Computed values

[PBEsol] cubic TiGdO₃ [Pm3̄m]: net moment = 1.3 μB/atom; vs expt.: TiGdO3 (Pnma): saturation moment per atom 1.2 μB (single crystal, magnetometry)